Computed values

Within GGA-PBE, Cd7S6Se (R3m, no. 160) (-0.5% biaxial strain in the (0001) plane) is found to have a strain perpendicular to the (0001) plane of 0.416 %.
SnGe3Si2N8 (Pm, no. 6) (+1.5% shear strain between [001] and [010]) was studied in HSE06@PBE, where its theoretical VBM–CBM gap equals 3.40 eV.
Within MACE-MPA-0 (machine-learned potential), ScAl3N4 (C2/m, no. 12) is found to have a volume per atom of 10.8 Å3/atom.
Al3BP4 (R3m, no. 160) was studied in SevenNet-l3i5 (machine-learned potential), where its volume per atom equals 18.5 Å3/atom.
Within r²SCAN, NiPt2P2O10 (P21/c, no. 14) is found to have a magnetization M of 0.00 μB/atom.
Within revPBE, Cu2ZnSnS4 (I-4) (remark: without LO-TO splitting) is found to have a top zone-centre optical mode of 315 cm-1. When Cu2ZnSnS4 (I-4) is measured, the highest zone-centre phonon is 352 cm⁻¹ (single crystal, polarised Raman scattering).
Within r²SCAN, ScInAl2N4 (P3m1) is found to have a lowest zone-center optical phonon frequency (negative if imaginary) of 77.08 cm-1, an average high-frequency dielectric constant of 5.427 and a long-wavelength index of refraction (isotropic average) of 2.330.
Within Stillinger-Weber (force field), Cd2HgZnSe4 (Cm, no. 8) (+2% biaxial strain in the (001) plane) is found to have a strain energy of 6.243 meV atom⁻¹ and a ⟨σ_∥⟩ (tension positive) of 1.876 GPa.
Within GGA-PBE, thortveitite-type indium digermanate is found to have an orientationally averaged effective hole mass (harmonic average) of 1.206 m₀.
Pd3Ni5Si8 (Pm) (+1.5% biaxial strain in the (010) plane) was studied in MACE-MPA-0 (machine-learned potential), where its volume per atom equals 13.2 Å3/atom.
aluminum(III) oxide (R3m, no. 160) was studied in GGA-PBE, where its lowest zone-center optical phonon frequency (negative if imaginary) equals 218.4 cm-1.
Within r²SCAN, a nanosheet of platinum(IV) selenide (+1% biaxial strain in its plane) is found to have an IP of 6.01 eV.
Within PBE+D3(BJ), GaSn11 (Cm, no. 8) (-2.4% biaxial strain in the (001) plane) is found to have a density of states within about 0.4 eV of the Fermi energy of 0.457 states/eV per atom.
Within GFN1-xTB (tight binding), wurtzite indium mononitride (-1.5% uniaxial strain along [0001], other dimensions held) is found to have a strain energy of 1.625 meV atom⁻¹ and a uniaxial stress (+ tensile, − compressive) of -2.016 GPa.
Within GGA-PBEsol, hafnium zirconate (P-4m2, no. 115) (+1.6% uniaxial strain along [110], other dimensions held) is found to have a lowest zone-center optical phonon frequency (negative if imaginary) of 69.74 cm-1, an average high-frequency dielectric constant of 5.369 and a long-wavelength index of refraction (isotropic average) of 2.317.
Within PBE+D3(BJ), FeZnAsCl (Cm, no. 8) is found to have a unit-cell parameter a of 14.51 angstrom, a b-axis length of 4.036 angstrom, a length of lattice vector c of 6.902 angstrom, a calculated density of 4.326 g/cm^3, an average nearest-neighbor distance of 2.378 angstrom and a cell angle beta (conventional cell) of 118.4 degrees.
Mg5Zn2O7 (C2/m) (+1.5% biaxial strain in the (100) plane) was studied in GGA-PBE, where its largest O–ligand distance in the first coordination shell equals 2.188 angstrom and its strain perpendicular to the (100) plane equals -0.831 %.
Within PBE+D3(BJ), AgGaOSe (Pmm2, no. 25) (at 2 GPa) is found to have a density of states within about 0.2 eV of the Fermi energy of 0.341 states/eV per atom and a mean Fermi speed of 6.072 10⁵ m/s.
Within PET-OMat-S (machine-learned potential), Ta2W2GeSi7 (Imm2, no. 44) is found to have a bulk modulus B of 187 GPa.
Within LAK, Li2La2Ti3Se10 (I4/mmm, no. 139) (at 4 GPa) is found to have a theoretical VBM–CBM gap of 0.00 eV.
BaSrTi2O6 (P4/mmm) (+0.5% uniaxial strain along [001]) was studied in PET-OMat-S (machine-learned potential), where its volume per atom equals 12.7 Å3/atom.
Within HSEsol, dibismuth tritelluride (R-3m, no. 166) is found to have a theoretical VBM–CBM gap of 0.50 eV. When Bi2Te3 (R-3m) is measured, the band gap is 0.15 eV (rhombohedral tetradymite, spectroscopy).
Within LAK, NaMnVF6 (P42nm) (-0.5% biaxial strain in the (001) plane) is found to have a magnetization M of 0.78 μB/atom.
CuRu2P2I2 (F-43m, no. 216) (-1% uniaxial strain along [111]) was studied in GGA-PBE, where its unit-cell parameter a equals 10.61 angstrom, its calculated density equals 6.469 g/cm^3, its average nearest-neighbor distance equals 2.368 angstrom, its minimum first-shell distance around P equals 2.311 angstrom and its largest P–ligand distance in the first coordination shell equals 2.425 angstrom.